First-principles data

With vdW-DF3-opt2, we obtain for tetragonal Ru2Ge3 a formation energy of -0.32 eV/atom.
Experimentally, NiB (Cmcm) has a = 2.93 Å (oC8, on the paper's own axes). With GGA-PBEsol, we obtain for CrB-type nickel monoboride a lattice constant a of 2.890 Å, a lattice constant b of 7.307 Å and a lattice constant c of 2.970 Å.
Measurements on CuFeS2 (I-42d) find an ordered moment of 3.57 μB (for Fe, at 4.2 K, by neutron diffraction, on a powdered natural specimen). With r2SCAN+rVV10, we obtain for copper iron disulfide (CuFeS2) (I-42d) a spin moment of Fe of 3.34 μB.
Measurements on TlBiS2 (R-3m) find a volume of 26.59 Å³/atom (295 K, diffraction). Calculations on thallium bismuth disulfide (TlBiS2) (R-3m) with AM05 yield a volume of 26.6 Å³/atom.
In the lab, Au (Fm-3m) shows a = 4.078 Å (fcc, 298 K). With BLYP, we obtain for fcc gold a lattice constant a of 4.268 Å.
Measurements on Cs2Hg6S7 (P42nm) find a band gap of 1.63 eV (single crystal, direct, undoped). Calculations on Cs2Hg6S7 (P42nm) (on the r2SCAN+rVV10 structure) with DD-RSH-CAM with spin-orbit coupling yield a calculated least direct gap of 1.95 eV.
When Be (P63/mmc) is measured, a = 2.28, c = 3.57 Å (hexagonal close packing). With GGA-PBE, we obtain for Be (P63/mmc) a lattice constant a of 2.262 Å and a lattice constant c of 3.569 Å.
With AM05, we obtain for triiron aluminide (Fe3Al) (Fm-3m) a volume of 11.3 Å³/atom.
Experimentally, ZrC (Fm-3m) has a C44 of 159.3 GPa (cubic, single crystal, 298 K). Calculations on rock-salt zirconium monocarbide (Fm-3m) with HSE yield an elastic constant C33 of 495 GPa, an elastic constant C44 of 175 GPa and an elastic constant C66 of 175 GPa.
Measurements on Cs2MgSn3Se8 (P212121) find a = 7.905, b = 12.766, c = 18.474 Å (293 K, diffraction, on the paper's own axes). With PBE+D3, we obtain for Cs2MgSn3Se8 (cesium magnesium tin selenide) (P2_12_12_1) a lattice constant a of 7.908 Å, a lattice constant b of 12.618 Å and a lattice constant c of 18.462 Å.
Calculations on tetratitanium heptaoxide (Ti4O7) (P-1) with r2SCANh yield a spin moment of Ti of 0.50 μB.
In the lab, BaClF (P4/nmm) shows a C33 of 65.6 GPa (sound velocities), a C44 of 20.4 GPa (sound velocities) and a C66 of 23.8 GPa (sound velocities). Calculations on matlockite-type barium fluoride chloride (P4/nmm) with AM05 yield an elastic constant C33 of 60.1 GPa, an elastic constant C44 of 19.3 GPa and an elastic constant C66 of 21.3 GPa.
Calculations on α-magnesium dihydride with DFT-LDA yield a calculated least direct gap of 4.37 eV.
Measurements on Na3Si17 (Fd-3m) find a Debye temperature of 575 K (type-II clathrate, calorimetric, heat capacity). With BEEF-vdW, we obtain for Na3Si17 (sodium silicide) (Fd-3m) a longitudinal speed of sound of 7.82 km/s, a transverse speed of sound of 4.55 km/s and a Debye temperature of 553 K.
In the lab, LuN (Fm-3m) shows a volume of 13.53 Å³/atom (diffraction). With MS2, we obtain for LuN (Fm-3m) a volume of 13.2 Å³/atom.
Experiment gives ZrW2O8 (P213) a bulk modulus of 72.5 GPa (cubic). Calculations on α-zirconium tungstate with revPBE yield a bulk modulus of 80 GPa.
Calculations on zinc-blende beryllium sulphide with r²SCAN yield a volume of 14.4 Å³/atom.
Experimentally, CdO (Fm-3m) has a zone-centre TO phonon of 270 cm⁻¹ (cubic). Calculations on rock-salt cadmium(II) oxide with revPBE yield a TO phonon at Γ of 213 cm⁻¹.
Measurements on Cs2CuCl4 (Pnma) find a bulk modulus of 15 GPa. With vdW-DF3-opt2, we obtain for cesium tetrachlorocuprate(II) (Cs2CuCl4) (Pnma) a bulk modulus of 16 GPa.
In the lab, BaCuTeF (P4/nmm) shows a band gap of 2.3 eV (298 K, bulk sample). With rev-vdW-DF2, we obtain for BaCuTeF (P4/nmm) a calculated band gap of 0.94 eV.
In experiments on Y3Ga5O12 (Ia-3d), the refractive index is 1.93 (single crystal, at 633 nm). With BLYP, we obtain for YGG (Y3Ga5O12) (Ia-3d) (remark: of the electrons alone, at long wavelengths) a refractive index of 2.03 and a birefringence of 0.000.
Experiment gives SnGeS3 (P21/c) b = 10.22, c = 6.873 Å (on the paper's own axes). Calculations on SnGeS3 (P2_1/c) with HSE yield a lattice constant a of 7.855 Å, a lattice constant b of 10.740 Å, a lattice constant c of 6.847 Å and a cell angle β of 105.64 degrees.
Calculations on D022 VAl3 (I4/mmm) with BLYP yield a magnetic moment of 0.00 μB/atom.
Experiment gives Ti (P63/mmc) a C33 of 180.7 GPa (α, hexagonal close-packed, single crystal, 298 K, adiabatic), a C44 of 47 GPa (hexagonal, single crystal, 298 K) and a C66 of 35.2 GPa (single crystal). Calculations on alpha-Ti (P63/mmc) with DFT-LDA yield an elastic constant C33 of 205 GPa, an elastic constant C44 of 36.6 GPa and an elastic constant C66 of 47.3 GPa.